Simulation summary

compound  symmetry  case  theory  remark  result  experimental value
rhombohedral Mg$_2$TiGeO$_6$  #146  Hf$_{\mathrm{Ti}}$, 1 in 4  DFT (LDA)  -  lattice constant a 5.004 Å; lattice constant c 13.63 Å; mean distance from the doped site to its 6 nearest neighbours 2.056 Å; change in volume per atom 1.407 %  -
tetragonal Fe$_2$CoMn  #123  (1 1 0) face, 3.9 Å film  DFT-PBE  doubtful: it includes the strain energy of another functional's geometry  surface energy 2.49 J/m2  -
TaFe3  Fm-3m  -  RPBE  -  density of states within about 0.4 eV of the Fermi level 0.650 states/eV per atom; spin polarisation near the Fermi level 5.32 %; highest zone-centre vibration of the computed cell 237.3 cm⁻¹; largest spin moment on one atom 2.647 μB; energy of mixing from Ta and Fe in the Im-3m structure -103.6 meV/atom  -
tetragonal CdZn$_2$Te$_3$  #119  (1 0 0) face, 11.0 Å film  HSE06@PBE  -  ionization potential 5.59 eV  -
trigonal RuCu$_2$Al$_6$  #164  Pd$_{\mathrm{Cu}}$, 1 in 8  revTPSS  doubtful: it includes the strain energy of another functional's geometry  substitution energy -1.23 eV  -
orthorhombic Na$_3$BiO$_4$  #65  N$_{\mathrm{O}}$ (6-fold site), under -0.8% of biaxial strain in the (001) plane (on the ordered crystal's own axes), 12.5% N  DFT-PBEsol  -  net spin moment of the cell 1 μB; largest spin moment on one atom 0.665 μB  -
rhombohedral LaYAl$_2$O$_6$  #155  Sn$_{\mathrm{Al}}$, 1 in 8  PET-OMat-S (machine-learned potential)  -  substitution energy 5.47 eV  -
hexagonal CdS  -  Cd$_{\mathrm{i}}$ (q = 0), 36-atom cell, S-rich  DFT-PBEsol  -  formation energy 3.39 eV  -
orthorhombic VRuNb$_2$O$_8$  #71  -  optB88-vdW  doubtful  density of states within about 0.4 eV of the Fermi level 0.498 states/eV per atom; spin polarisation near the Fermi level 56.88 %; largest spin moment on one atom 1.170 μB  -
rock salt AlAs  #225  (0 0 1) face, 7.9 Å film  DFT-PBE  -  density of states within about 0.2 eV of the Fermi level 0.536 states/eV per atom  -
orthorhombic Ti$_3$Nb$_2$N$_5$  #71  (0 0 1) face, 22.8 Å film  r2SCAN+rVV10  -  work function 3.44 eV  -
LaPd2Ge2  I4/mmm  (100) surface, 6.6 Å film  WC  doubtful: it includes the strain energy of another functional's geometry  surface energy 1.36 J/m2  -
tetragonal CdZnTe$_2$  #122  (1 1 0) face, 4.5 Å film  PBE+D3(BJ)  -  ionization potential 5.37 eV  -
monoclinic TaNbP$_2$  #7  -  DFT (LDA)  -  volume 15.3 Å³/atom  -
monoclinic TiTa$_3$O$_8$  #10  -  DFT-PBEsol  -  mean distance from Ta to its 6 nearest neighbours 2.036 Å  -
Mg$_4$ZnO$_5$  -  (100)-oriented slab, about 13 Å thick ({211} on the underlying cubic axes)  DFT-PBEsol  -  lattice constant a 2.990 Å; lattice constant b 7.314 Å; mean distance to the nearest neighbour 2.000 Å; height between the outermost atoms 11.94 Å  -
cubic SnGe  #216  -  PBE+D3(BJ)  -  density of states within about 0.4 eV of the Fermi level 0.053 states/eV per atom  -
rhombohedral YLuZn$_{17}$  #160  -  DFT-r2SCAN  -  formation energy -0.26 eV/atom  -
rock salt ThS  -  -  DFT-PBEsol  doubtful  mean Fermi velocity 5.523 10⁵ m/s  -
K2PdO2  Immm  (010) surface, 7.9 Å film  DFT-PBEsol  -  ionization potential 2.27 eV  -
monoclinic TaWMoAsP$_2$  #8  -  DFT (LDA)  -  formation energy -0.59 eV/atom  -
tetragonal Mn$_2$CoNi  #123  (1 1 0) face, 8.1 Å film  DFT-PBEsol  -  work function 4.76 eV  -
NaLaO2  R-3m  Li substituting for Na, 1 in 7  PET-OMat-S+D3(BJ) (machine-learned potential)  -  substitution energy -0.04 eV  -
monoclinic SnSiS$_2$Te$_2$  #6  2D form, 2 layers  PBE+D3(BJ)  -  mean distance to the nearest neighbour 2.512 Å; height between the outermost atoms 9.535 Å; mean spacing of the layers 6.295 Å  -
beta-Nb$_3$Br$_8$  -  -  PBE+D3(BJ)  -  volume 25.1 Å³/atom  volume 25.64 Å³/atom (diffraction)
trigonal Sr$_3$CdIn$_2$Al$_6$Sb$_3$  #157  -  PET-OMAD-S (machine-learned potential)  -  volume 27.3 Å³/atom  -
vacancy-ordered double perovskite Cs$_2$TeI$_6$  -  (1 1 1) face, 20.1 Å film  DFT-r2SCAN  -  electron affinity 4.31 eV  -
rhombohedral Ga$_2$NAs  #160  C$_{\mathrm{N}}$, 1 in 7  DFT-PBEsol  -  substitution energy 1.07 eV  -
Ga4AlSb3As2  Imm2  -  DFT-r2SCAN  doubtful  calculated band gap 0.44 eV  -
MnP-type CrP  Pnma  (010) surface, 6.0 Å film  DFT-PBEsol  doubtful  work function 4.57 eV  -
trigonal BaSr$_2$Ti$_3$O$_9$  #164  Ni$_{\mathrm{Ti}}$ (site 1 of 2), 11.1% Ni  PBEsol+U  doubtful  calculated widest gap near the Fermi level 1.249 eV  -
Rh3Te4  C2/m  (001) surface, 5.9 Å film  DFT-PBEsol  -  work function 4.83 eV  -